Calculated properties

Formula	Space group	System	experiment	Theory	Remark	Result
ScAl3B2N6	P3m1	at 8 GPa	-	DFT (PBE)	-	relative volume change -3.685 %
ZrSiGe2	#156	-	-	WC	doubtful: it includes the strain energy of another functional's geometry	heat of formation 0.2 eV per atom
InN (indium nitride)	-	-	InN (F-43m): highest zone-centre phonon = 457 cm⁻¹ (film, Raman scattering)	PET-MAD-S 1.6+D3(BJ) (machine-learned potential)	without LO-TO splitting	highest Γ-point phonon frequency 579 cm^-1
VMn2Si12 (vanadium manganese silicide)	#15	-	-	DFT (PBE)	-	computed band gap on the k-point mesh, which may exceed the true gap (0 if below 0.1 eV) 0.00 eV
In4Ga2P5As	#6	-1% equibiaxial strain in (100)	-	HSE06@PBE	-	computed Eg^dir 1.025 eV
TiVO4 (titanium vanadium oxide)	#11	-4.5% equibiaxial strain in (100)	-	PBE+U	-	maximum site-projected spin moment 1.005 μ_B
Pb2ZrTiO6 (lead zirconium titanium oxide)	#38	-	-	DFT (PBEsol)	doubtful	electron band mass 0.46 m_e
rock-salt BaS	-	-	static permittivity = 11.3	DFT (PBEsol)	-	static dielectric constant 15
AlCu	P4/mmm	+1% biaxial strain in the (110) plane	unstrained AlCu (body-centered orthorhombic): density = 5.13 g/cm³	DFT (PBE)	-	lattice parameter a 2.868 Å; c 3.321 Å; calculated density 5.503 g/cm³; average nearest-neighbor distance ⟨dNN⟩ 2.609 Å; smallest first-neighbour distance of copper 2.609 Å; distance from Cu to its farthest first-shell neighbor 2.868 Å
rock-salt LaN	#225	-	bulk modulus = 135.5 GPa (powder, high-pressure XRD)	DFT-LDA	-	bulk elastic modulus 137 GPa
CsRbPtCl6 (cesium rubidium platinum chloride)	#216	at 2 gigapascals	-	DFT (PBE)	-	reciprocal of the direction-averaged inverse hole effective mass 2.920 m_e
Sr6FeIr2O12 (strontium iron iridium oxide)	#12	-	-	r2SCAN meta-GGA	-	maximum site-projected spin moment 4.020 μ_B
Li2TaNbO6	R-3	-	-	vdW-DF-C09	-	mean atomic volume 11 A^3/atom
SnTa4C3Ge2	P3m1	-	-	PET-MAD-S 1.6 (machine-learned potential)	doubtful: it relaxed to a cell whose proportions differ from the given one's by over 8%	lowest q = 0 optical phonon frequency ν_opt (minus sign if imaginary) 24.98 cm^-1
HfZrSi2O8	I-4m2	-3% biaxial strain in the (001) plane	-	MACE-MPA-0 (machine-learned potential)	-	lowest q = 0 optical phonon frequency ν_opt (minus sign if imaginary) 112.3 cm^-1
MoWO6 (molybdenum tungsten oxide)	#99	biaxially strained by +2.4% in the (110) plane, cell otherwise fixed	-	DFT (PBEsol)	doubtful: the cells may differ in a second way, such as a distortion that only some of them made, so their differences needn't come from the stated change	electron band mass 0.38 m_e
Rb3Na2Br5 (rubidium sodium bromide)	#139	-	-	RPBE	-	computed Eg^dir 3.950 eV
Ga2PN	#115	at 8 gigapascals	-	DFT (PBEsol)	-	lowest q = 0 optical phonon frequency ν_opt (minus sign if imaginary) 124.0 cm^-1
ScTaInC (scandium tantalum indium carbide)	#187	ordering with P-6m2 symmetry, 33% of pairs unlike	-	RPBE	-	computed bandgap energy 0.0 eV
rock-salt GaP	Fm-3m	-	GaP (F-43m): volume = 20.24 Å³/atom (diffraction)	SevenNet-l3i5 (machine-learned potential)	-	mean atomic volume 17 A^3/atom
GeSi5	#44	at 6 gigapascals	-	DFT (PBEsol)	without LO-TO splitting	highest Γ-point phonon frequency 533 cm^-1
Sn3Si5 (tin silicide)	#215	-	-	DFT (PBEsol)	without LO-TO splitting	highest Γ-point phonon frequency 424 cm^-1
In2SeS	#187	-1% equibiaxial strain in (0001)	-	rev-vdW-DF2	-	mean atomic volume 28 A^3/atom
VAlSe3 (vanadium aluminum selenide)	#155	-	-	DFT (PBEsol)	-	magnetic moment 0.4 μB per atom